| compound | functional | remark | result | observed |
|---|---|---|---|---|
| argutite (GeO₂) | PBEsol | doubtful | calculated VBM–CBM gap 1.61 eV | band gap 4.68 eV (rutile) |
| B1 KI | PBEsol | - | volume 43.1 Å³/atom | volume 44.09 Å³/atom (diffraction) |